1. beta-SO3: HSE06+D3 lattice constant a 6.157 Å, lattice constant b 4.078 Å, lattice constant c 9.094 Å, β of the conventional cell 109.1 °; vs measured: a = 6.2, b = 4.06, c = 9.31 Å (X-ray diffraction, on the paper's own axes)
2. Sb4S2SeTe3 (Cm), freestanding sheet, 1L: rVV10 (remark: doubtful) hole mass (harmonic mean over directions) 0.388 m_e
3. Ti3Fe5RuSi2Ge (Cm): WC (remark: doubtful: it includes the strain energy of another functional's geometry) energy of mixing from Ti3Fe5RuSi3 and Ti3Fe5RuGe3 in the Imm2 structure -0.348 meV/atom
4. Zr4IrGa (I422), (100) surface, 16.5 Å film: optB88-vdW work function 3.56 eV
5. K2SnZrSe4 (P2/m), Se_i^0, 32 atoms/cell: DFT-r2SCAN largest shift of a host atom 1.215 Å
6. Ca2VO3 (C2/m), Vac_Ca^0, vs. pure elements, 48 atoms/cell: DFT-r2SCAN formation energy 3.21 eV
7. CrPt5 (Amm2), Mn_Cr, 1 out of 6: DFT-r2SCAN density of states within about 0.4 eV of the Fermi level 1.211 states/eV per atom, spin polarisation near the Fermi level -6.73 %, net spin moment of the cell 3.429 μB, largest spin moment on one atom 4.189 μB
8. cubic CaSiO3 perovskite (Pm-3m): DD-RSH-CAM computed widest gap near the Fermi level 7.707 eV, computed gap between filled and empty levels 7.707 eV
9. Ir2Cu3 (R-3m), (10-11) face, slab thickness = 4.6 Å: DFT-PBEsol work function 5.07 eV
10. YCu3Al2 (P6/mmm): DFT-PBEsol density of states within about 0.4 eV of the Fermi level 0.455 states/eV per atom
11. LiLa2FeO6 (R-3), S substituting for Fe, 1 in 4: DFT-PBEsol (remark: not the ground state; doubtful) computed widest gap near the Fermi level 1.017 eV
12. 4H-SnS2, Pd_Sn, 1 out of 8: r2SCAN+rVV10 lattice constant a 3.642 Å, lattice constant c 11.81 Å, mean distance from the doped site to its 6 nearest neighbours 2.419 Å, change in volume per atom -2.173 %
13. Ca3MgIn (Cmcm): DFT-r2SCAN volume 32.0 Å³ per atom
14. LiInI4O12, Sn_I (site 2 of 2) in a sheet, 1 out of 8: HISS (remark: doubtful) ionization energy 8.36 eV
15. Ru2Al3 (I4/mmm), vanadium-on-ruthenium substitution, 1 out of 10: DFT-r2SCAN lattice constant a 3.082 Å, lattice constant c 14.39 Å, mean distance from the doped site to its 14 nearest neighbours 2.809 Å, change in volume per atom 1.118 %
16. η-Ti3N2: WC density of states within about 0.4 eV of the Fermi level 0.539 states/eV per atom